CoRh2CuAl8 (Cmmm); PBE; longest Al–X distance (X = first-shell neighbor) 3.031 Å
WS2 (P63/mmc), +3.6% biaxial strain in the (0001) plane, other dimensions held; PBE+D3(BJ); nearest-neighbor distance averaged over all atoms 2.434 Å; shortest center-to-vertex distance in the S coordination polyhedron 2.434 Å; longest S–X distance (X = first-shell neighbor) 2.434 Å
Mo2S3Se, 2D sheet, under an in-plane biaxial strain of +2%; PBEsol (remark: doubtful); ionization potential (IP) 5.92 eV
LaLuAl2O6 (I-42m), +3.6% uniaxial strain along [001], other dimensions held; PBEsol; hole effective mass (harmonic mean over directions) 0.935 m_e
MnCo4Ni3 (P-4m2); PBE; volume per atom 11.1 Å^3/atom
Ni3AgInBi (P3m1); LDA (VWN); N(E) within ~0.2 eV of E_F 0.439 states/eV per atom
spinel tin nitride (Fd-3m), at 3 GPa; PBEsol; CBM effective mass 0.11 m_e
FeGa2Te4 (P-42m), (001) biaxial strain, ε = -1%; PBE; volume per atom 30.8 Å^3/atom
silicon nitride (P6_3/m), P = 20 GPa, initial space group P63/m; PET-MAD-S 1.6 (machine-learned potential); volume per atom 9.7 Å^3/atom [lab value: Si3N4 (P63/m) at ambient pressure: volume = 10.40 Å³/atom (295 K, diffraction)]
PtNi7 (C2/m); LDA (remark: doubtful: it includes the strain energy of another functional's geometry); formation energy per atom -0.01 eV per atom
Sr2TiSnO6 (I4/m), uniaxial strain ∥ [001]: +1.5%; WC (remark: doubtful); hole effective mass (harmonic mean over directions) 1.827 m_e
zinc pyroarsenate (C2/m); r2SCAN; lattice constant a 6.652 Å; lattice constant b 8.482 Å; c lattice constant 4.807 Å; ρ_calc 4.963 g cm⁻³; nearest-neighbor distance averaged over all atoms 1.750 Å; β angle of the conventional unit cell 104.3 °
SnGeN2 (Ima2); PBE0@PBE; calculated E_g 1.93 eV
tungsten trioxide (Pm-3m); PBE; volume per atom 14.1 Å^3/atom [lab value: WO3 (P21/c): volume = 13.24 Å³/atom (diffraction)]
GaAlP2 (R3m); LDA; volume per atom 19.9 Å^3/atom
Co8SiGe3 (P-6m2), at 2.5 GPa; PET-OMAD-S (machine-learned potential); volume per atom 10.8 Å^3/atom
GaTa (Cmmm), uniaxial strain ∥ [010]: -1.5%; PBE (remark: without LO-TO splitting); highest phonon wavenumber at q = 0 (without LO–TO splitting) 224 cm-1
MnNiP2 (P-3m1); PET-OMat-S (machine-learned potential) (remark: without LO-TO splitting); highest phonon wavenumber at q = 0 (without LO–TO splitting) 334 cm-1
Al3P2As (P3m1); PBEsol; volume per atom 21.3 Å^3/atom
Nb2Mo2SSe7 (P3m1), uniaxial strain ∥ [1-100]: -1.6%; LDA (remark: doubtful); N(E) within ~0.4 eV of E_F 0.389 states/eV per atom
YNi2P2 (I4/mmm); PBEsol; product of resistivity and electron mean free path along the c direction 12.54 10⁻¹⁶ Ω m²
CuScO2 (P4/mmm); LDA; volume per atom 9.9 Å^3/atom [lab value: CuScO2 (P63/mmc): volume = 12.77 Å³/atom (100 K, diffraction)]
zirconium titanate (I-4m2), uniaxial strain ∥ [110]: +1%; PBE0; calculated lowest direct bandgap 4.686 eV [lab value: unstrained ZrTiO4 (alloy, Pbcn): band gap = 3.65 eV (diffuse reflectance at room temperature)]
GeSi3C4 (P3m1); PBEsol; hole effective mass (harmonic mean over directions) 0.598 m_e
HfZr3O8 (P-4m2), (001) biaxial strain, ε = +1.6%; PBE; strain energy E_s 9.284 meV/atom; average in-plane stress (σ_xx + σ_yy)/2 (tensile > 0) 8.206 GPa
zinc-blende cadmium telluride (F-43m), uniaxial strain ∥ [110]: +2.4%; PET-OMat-S+D3(BJ) (machine-learned potential); strain energy E_s 1.906 meV/atom; longitudinal stress in uniaxial tension (+) or compression (−) 0.799 GPa
Pd4FePt3 (I4/mmm); PBE; maximum local spin moment 3.309 Bohr magnetons
Dy3NiAlS7 (P6_3); PBE; lattice constant a 9.541 Å; c lattice constant 6.164 Å
InAlSe3 (Cm); vdW-DF-cx; CBM effective mass 0.36 m_e
Ga3PAs2 (Imm2); PBE0@PBE; calculated E_g 2.30 eV
KRbCu2O3 (R-3m), in the KRbSn2O3 lattice; LDA; N(E) within ~0.2 eV of E_F 0.507 states/eV per atom
Ga4N3P (P-43m); PBE0; calculated E_g 1.39 eV